When a trigonal ordered GaAs0.5Sb0.5(11-20) slab (P3m1) (10.6 Å thin film) is calculated with DFT (PBEsol) (remark: doubtful: it includes the strain energy of another functional's geometry), the surface formation energy is 0.48 J/m².
We ran MACE-MPA-0 (machine-learned potential) on TiVCo2Si2 (P21/m) and found that its formation energy is -0.72 eV per atom.
We ran DFT (PBE) on a tetragonal C2Mg(0 0 1) slab (I4/mmm) (5.6 Å thin film) and found that its surface formation energy is 1.01 J/m².
We ran DFT (PBEsol) on Co_Ni in cubic Ni2Sc (Fd-3m) (1 out of 16) and found that its near-Fermi-level density of states (DOS, window half-width ≈ 0.4 eV) is 0.860 states/eV per atom.
We ran hybrid DFT (HSE06) on trigonal Al3N4Y (P3m1) and found that its theoretical band gap is 3.42 eV.
When the (0001) surface of LiAg3 (P63/mmc) (11.7 Å film) is calculated with DFT (PBEsol), the D(E_F) is 0.361 states/eV per atom.
We ran DFT (PBEsol) on Ga substituting for Al (site 2 of 2) in In3Al2PAs4 (Cm) (1 in 6) and found that its energy of substitution is 0.28 eV.
In experiments on SiO2 (C2221), the volume is 15.08 Å³/atom (diffraction). When orthorhombic tridymite (SiO2) (C2221) is calculated with DFT (PBE), the mean atomic volume is 15.7 Å³/atom.
When a (110)-cut slab of Mn2NiPd (approximately 8 Å thick, indexed in the ordered unit cell, with V on the outermost Mn sites) is calculated with DFT (PBE), the work function Φ is 4.21 eV.
We ran optB86b-vdW on a two-dimensional (2D) nanosheet of rhombohedral InSe (R3m) (number of layers: 3) and found that its VBM depth below vacuum is 5.62 eV.
When a hexagonal PtRu(11-20) slab (P-6m2) (8.2 Å thin film) is calculated with r2SCAN+rVV10, the theoretical band gap is 0.00 eV.
When monoclinic Cd2Te3Zn (Pm) is calculated with Stillinger-Weber (force field), the Hill shear modulus is 20.38 GPa, the polycrystalline Young's modulus (Hill) is 53.31 GPa, the ω_max(Γ) of the simulation cell is 260.2 cm-1, the Poisson's ratio (Hill) is 0.308, the polycrystalline longitudinal elastic wave velocity v_l is 3.551 km/s and the shear sound speed (polycrystalline) is 1.871 km/s.
We ran DFT (PBE) on an anti-rutile NTi2(1 0 0) slab (9.9 Å thin film) and found that its work function Φ is 3.29 eV.
We ran DFT (r2SCAN) on monoclinic Si6TaW2 (C2/m) and found that its near-Fermi-level density of states (DOS, window half-width ≈ 0.4 eV) is 0.214 states/eV per atom.
In the lab, GaP (F-43m) shows a band gap of 2.24 eV (300 K). We ran DFT (PBE) on zinc-blende GaP (F-43m) and found that its theoretical band gap is 1.58 eV.
When a monoclinic ordered Sn0.5Ge0.25Si0.25(0 1 0) slab (Cm) (8.2 Å thin film) is calculated with DFT (PBEsol) (remark: doubtful), the near-Fermi-level density of states (DOS, window half-width ≈ 0.2 eV) is 0.514 states/eV per atom.
When Zn_Ga in trigonal ordered In0.5Ga0.5Se (P-3m1) (-1.2% biaxial strain in the (0001) plane, 1/8 doping) is calculated with PBE+D3(BJ) (remark: doubtful: the moment doesn't fit the electron count, so bands are partly filled on this k-mesh), the total magnetic moment per cell is 0.555 μB and the maximum local spin moment is 0.021 μB.
When a two-dimensional (2D) nanosheet of Ge3H is calculated with DFT (PBEsol), the VBM depth below vacuum is 4.47 eV.
When C15 V2Zr is calculated with DFT (PBEsol), the near-Fermi-level density of states (DOS, window half-width ≈ 0.4 eV) is 1.700 states/eV per atom.
We ran r2SCAN+rVV10 on O_i⁰ in trigonal S4SnTi (P3m1) (24-atom host supercell) and found that its theoretical largest energy gap near the Fermi level is 0.950 eV and its theoretical energy gap between occupied and unoccupied states is 0.950 eV.
When the (010) surface of Ta2O5 (Pmmn) (13.1 Å film) is calculated with DFT (PBE), the avg. NN distance r_NN is 1.916 Å, the vertical distance between the film's topmost and bottommost nuclei is 11.06 Å and the shortest interatomic distance is 1.866 Å.
When a neutral Si vacancy in HfPtSi (F-43m) (24-atom cell, from the pure elements) is calculated with DFT (PBE), the E_f is 3.45 eV.
Experimentally, Si2Ti (Fddd) has a volume of 14.14 Å³/atom (diffraction). We ran DFT-LDA on C54 Si2Ti (Fddd) and found that its mean atomic volume is 13.5 Å³/atom.
When Cl_S (site 3 of 4) in trigonal HfS4Sn (P3m1) (1 out of 16) is calculated with HSEsol, the theoretical largest energy gap near the Fermi level is 1.761 eV and the theoretical energy gap between occupied and unoccupied states is 0.000 eV.
When the (101) surface of LuBa2Cu3O6 (P4/mmm) (7.2 Å film) is calculated with DFT (PBEsol), the near-Fermi-level density of states (DOS, window half-width ≈ 0.2 eV) is 0.449 states/eV per atom.
We ran DFT (PBEsol) on a neutral S vacancy in a sheet of NbS2 (36-atom cell) and found that its thickness excluding van der Waals radii is 3.176 Å, its average outward relaxation of the first-neighbor shell around the defect is 0.234 Å and its largest host-atom relaxation distance is 0.552 Å.
In the lab, CuRh2S4 (Fd-3m) shows a volume of 16.76 Å³/atom (diffraction). When thiospinel CuRh2S4 is calculated with DFT-LDA, the mean atomic volume is 16.3 Å³/atom.
When a cubic Nb(1 1 0) slab (Im-3m) (9.3 Å thin film) is calculated with DFT (PBE), the near-Fermi-level density of states (DOS, window half-width ≈ 0.2 eV) is 1.338 states/eV per atom.
We ran DFT (PBEsol) on a trigonal Ge2Sn(11-20) slab (P-3m1) (4.2 Å layer with hydrogen surface passivation) and found that its electron affinity is 3.32 eV.
When rhombohedral CHfNTi (R-3m) is calculated with MACE-MPA-0 (machine-learned potential), the mean atomic volume is 11.1 Å³/atom.
We ran DFT (r2SCAN) on cubic N4ThY3 (Pm-3m) and found that its density ρ is 7.472 g cm⁻³, its avg. NN distance r_NN is 2.489 Å, its unit-cell edge length a is 4.977 Å, its mean interatomic distance between thorium and its 6 nearest neighbouring atoms is 2.489 Å and its mean interatomic distance between yttrium and its 6 nearest neighbouring atoms is 2.489 Å.
We ran MACE-MPA-0 (machine-learned potential) on Zn8S5Se3 (P3m1) and found that its formation energy is -0.77 eV per atom.